Task: estimate the DFT (r2SCAN) result for orthorhombic Sc₅AsSe₄ (space group #71) (remark: 100% if the elements aren't told apart).
Answer: dominant facet family's share of the equilibrium crystal shape (ECS) area 67 %

Q: What does DFT (r2SCAN) give for monoclinic Lu₂ZrO₅ (space group #15)?
A: The bulk modulus B is 166 GPa.

Q: What does r²SCAN+U give for rutile molybdenum dioxide?
A: The bulk modulus B is 245 GPa.

Q: What does the study of a defect (r²SCAN, against HSE06's band edges) give for interstitial Fe in ZrO2 (space group Pca21)?
A: The formation energy of the defect with the Fermi level at mid-gap, under growth conditions that favour it is 2.90 eV and the energy to form the interstitial from its elemental reservoir at a mid-gap Fermi level is 2.90 eV.

Q: What does DFT-PBEsol give for monoclinic Cs₃GaO₃ (space group #12)?
A: The ρ is 5.42 g/cm3 and the decomposition energy ΔEd (compound minus competing phases) is -75 meV atom⁻¹.

Task: estimate the DFT (r2SCAN) result for rhombohedral Hf₄AuC₂N (space group #166).
Answer: bulk modulus B 209 GPa

Task: estimate the r²SCAN+rVV10 result for antiperovskite Sc₃PbB.
Answer: ρ 5.80 g/cm3, decomposition energy ΔEd (compound minus competing phases) -33 meV atom⁻¹, atomisation energy per atom 5.04 eV per atom and total density of states (TDOS) at EF 0.22 per eV per atom

Task: estimate the DFT (r2SCAN) result for triclinic Ca₁₁Mg(O₂)₆F₁₂ (space group #1).
Answer: V/N 12.8 Å³ per atom

Q: What does rev-vdW-DF2 give for 1T-tantalum disulfide?
A: The E_form is -1.11 eV per atom.
Measurements on TaS2 (phase not stated) find a formation enthalpy of -84.6 kcal/mol, or -1.22 eV/atom (298 K).

Q: What does DFT (r2SCAN) give for orthorhombic ScCo₂GeC (space group #63)?
A: The E_form is -0.39 eV per atom.

Task: estimate the hybrid DFT (HSE06) result for orthorhombic barium aluminate (space group #19).
Answer: theoretical energy gap 5.74 eV
When BaAl2O4 (P63) is measured, the optical gap is 6.5 eV (roughly, at 10 K, by ultraviolet excitation spectroscopy, on a powder).

Task: estimate the hybrid DFT (HSE06) result for orthorhombic MgGa₂SiN₄ (space group #31) (carriers: holes).
Answer: minimum effective mass of holes over all directions at the HSE06 level 0.88 mₑ, mh* in the heaviest direction (HSE06) 1.70 mₑ, assured HSE06 hole DOS effective mass 1.08 mₑ, p-type Fermi surface complexity factor calculated with the HSE06 hybrid functional 1.0, assured hole Fermi surface complexity factor (HSE06) 1.0 and HSE06 minimum direct VB1–VB2 splitting near the VBM 0.04 eV

Task: estimate the DFT (r2SCAN) result for orthorhombic CaPdPb (space group #62).
Answer: ρ 8.23 g/cm3, decomposition energy ΔEd (compound minus competing phases) -43 meV atom⁻¹, atomisation energy per atom 3.70 eV per atom and total density of states (TDOS) at EF 0.43 per eV per atom

Q: What does DFT (r2SCAN) give for a (100)-oriented surface of orthorhombic Mn₁₁Ge₈ (space group #62)?
A: The O adsorption energy (r2SCAN) is -0.91 eV, the N adsorption energy (r2SCAN) is -0.30 eV and the r²SCAN adsorption energy difference ΔE_N* − ΔE_O* is 0.612 eV.

Task: estimate the DFT (r2SCAN) result for the point defect v(Pd)⁰ in L21 Pd₂ZrAl.
Answer: vacancy-induced change in total magnetic moment 0.00 Bohr magnetons

Q: What does DFT (r2SCAN) give for Tb2PtZn (space group P21/m)?
A: The ρ is 10.63 g/cm3, the decomposition energy ΔEd (compound minus competing phases) is 0 meV atom⁻¹ and the total density of states (TDOS) at EF is 0.69 per eV per atom.

Task: estimate the DFT (r2SCAN) result for a (031)-oriented surface of orthorhombic Li₃Sr₂Ge₅ (space group #72).
Answer: work function φ 3.18 eV

Task: estimate the DFT (r2SCAN) result for NaCuTiS3 (space group Pnma).
Answer: bulk modulus B 47 GPa

Q: What does the Hubbard-I limit (on PBEsol, with multiplets scaled as the lanthanides' are) give for NpGaGe2 (space group P4/mmm)?
A: The valence state of the f-block ion (Hubbard-I limit) is 3 and the Hubbard-I charge-transfer energy ΔCT (filled bands → f shell) is 3.5 eV.

Q: What does DFT (r2SCAN) give for cubic Co₁₆InSi₁₅ (space group #225)?
A: The E_form is -0.28 eV per atom.

Q: What does DFT (r2SCAN) give for orthorhombic Cu₂CdSiS₄ (space group #31)?
A: The Eb (hydrogenic donor) is 39.4 meV, the hydrogenic donor radius is 19.9 Å and the ε_static (point-charge screening) is 9.2.

Q: What does DFT (r2SCAN) give for orthorhombic Y₃GeS₂ (space group #71)?
A: The ρ is 4.91 g/cm3, the decomposition energy ΔEd (compound minus competing phases) is -9 meV atom⁻¹, the atomisation energy per atom is 5.64 eV per atom and the total density of states (TDOS) at EF is 0.26 per eV per atom.

Task: estimate the r²SCAN+U result for tetragonal CuCrTeO₆ (space group #102).
Answer: ρ 6.06 g/cm3, decomposition energy ΔEd (compound minus competing phases) 5 meV atom⁻¹ and total density of states (TDOS) at EF 0.22 per eV per atom

Q: What does r²SCAN+rVV10 give for wurtzite silicon carbide?
A: The ρ is 3.23 g/cm3, the decomposition energy ΔEd (compound minus competing phases) is -319 meV atom⁻¹ and the atomisation energy per atom is 6.58 eV per atom.
In experiments on SiC (P63mc), the density is 3.2 g/cm³ (2H wurtzite, single crystal, X-ray density, X-ray diffraction). In experiments on SiC (phase not stated), the cohesive energy is 6.141 eV per atom.